Simulation summary

[r²SCAN] Mn4Al11 (P-1), dilute limit of Mo doping (remark: it replaces Mn): enthalpy of solution at saturation = 0.36 eV, solute-induced volume change = 9.8 Å³ per solute atom
[HSE] zincblende gallium(III) phosphide, defect pair of substitutional tellurium on the phosphorus site and a gallium vacancy (remark: shallow levels aren't counted): highest stable charge state q_max = 1 e, q_min (most negative stable charge) = -2 e
[r2SCAN+rVV10 with HSE06 band edges] ScSbTe3 (Pnma), scandium self-interstitial: triple donor level (3+/2+) above E_v = 0.60 eV, triple donor level (3+/2+) below E_c = 0.56 eV, transition level (2+/0) above E_v = 0.78 eV, transition level (2+/0) below E_c = 0.37 eV
[r²SCAN] Mo4O11 (Pnma): ΔE_f = -2.11 eV per atom; vs measured: Mo4O11 (phase not stated): formation enthalpy -2809.3 kJ/mol (298 K)
[r2SCAN with HSE06 band edges] BaAg2O2 (I4_1/amd): p-type pinning energy E_pin(p) − E_VBM = 0.21 eV, n-type pinning energy below the conduction band minimum = 1.45 eV
[r2SCAN with HSE06 band edges] Sc2TeO6 (scandium tellurate) (P4_2/mnm), tellurium vacancy, under the most favorable growth conditions for the defect: formation energy at the VBM for charge state +4 = 6.28 eV, formation energy at the VBM for charge state +3 = 6.61 eV, formation energy at the VBM for charge state +2 = 7.86 eV, formation energy at the VBM for charge state +1 = 9.12 eV, formation energy at the VBM for charge state -1 = 12.46 eV, formation energy at the VBM for charge state -2 = 14.12 eV
[r²SCAN] double perovskite strontium magnesium molybdate (I4/m): atomic volume = 12.3 Å3/atom; vs measured: Sr2MgMoO6 (P-1): volume 12.27 Å³/atom (diffraction)
[r²SCAN] (0001)-oriented TiPdGe surface (P-62m), outermost layer Pd3Ge2, subsurface Ti3Ge and, on the other side, outermost layer Ti3Ge, subsurface Pd3Ge2: average surface formation energy = 2.04 J/m2, average isotropic surface stress (positive = tensile) = 1.8 N/m
[r2SCAN with HSE06 band edges] Ca3AlP3 (Pnma), phosphorus antisite on the aluminum site, under the most favorable growth conditions for the defect: defect formation energy with E_F halfway between the VBM and CBM = 1.82 eV
[r²SCAN] (21-2)-oriented Ta3S5 surface (P1), outermost layer TaS5, subsurface 5 Ta: workfunction = 4.20 eV
[r2SCAN+rVV10 with HSE06 band edges] BaGa2As2 (P21/c), Se on As's site, site 4e at 0.29 0.11 0.97, in the growth that favours it most (remark: further charges may be stable): formation energy at the VBM for charge state +1 = 0.46 eV, formation energy at the VBM for charge state -1 = 3.15 eV, formation energy at the VBM for charge state -2 = 4.95 eV, formation energy at the VBM for charge state -3 = 6.80 eV
[HSE] cassiterite (stannic oxide), defect pair of substitutional fluorine on the oxygen site and substitutional antimony on the tin site (remark: shallow levels aren't counted): equilibrium charge state over the whole gap = 2 e
[r²SCAN] Ba3W2O9 (R-3c): d_NN(W–O) = 1.81 Å, d_NN(Ba–O) = 2.82 Å
[r²SCAN] Cu2MnSn (Fm-3m), (111) surface, ending in Cu over Mn: workfunction = 4.84 eV
[HSE] Ag2MgSiTe4 (I-42m), silicon antisite on the magnesium site: double donor level (2+/+) above E_v = 0.23 eV, double donor level (2+/+) below E_c = 1.19 eV, donor level (+/0) above E_v = 0.38 eV, donor level (+/0) below E_c = 1.04 eV, acceptor level (0/-) above E_v = 1.34 eV, acceptor level (0/-) below E_c = 0.08 eV
[r2SCAN+U] (10-14)-oriented ilmenite-type ZnMnO3 surface, outermost layer O, subsurface 2 O: local moment on the manganese atoms nearest the surface = 2.63 μ_B